orthorhombic InGa3PBi3 [Pmm2] by PET-MAD-S 1.6 (machine-learned potential) → average volume per atom 30.1 Å³/atom
rhombohedral MgPb3S3Se [R3m], +1.5% biaxial strain in the (0001) plane by DFT-r2SCAN → average volume per atom 25.4 Å³/atom
triclinic Hf2Pt2S6TeSe [P1] by rVV10 → average volume per atom 22.3 Å³/atom
trigonal MgCdS2 [P3m1] by DFT-HSE06 → average volume per atom 24.1 Å³/atom
cubic Ba3GaO [Pm-3m] by DFT-r2SCAN → average volume per atom 32.0 Å³/atom
orthorhombic Ga10N8AsP [C222] by GFN1-xTB (tight binding) → average volume per atom 14.8 Å³/atom
orthorhombic BaZn2Si2O7 [Cmcm] by DFT-r2SCAN → average volume per atom 14.1 Å³/atom [expt.: BaZn2Si2O7 (Cmc21): volume 13.93 Å³/atom (diffraction)]
Ga2Al5P7 [R3m], -1% uniaxial strain along [11-20] by SevenNet-l3i5+D3(BJ) (machine-learned potential) → average volume per atom 20.1 Å³/atom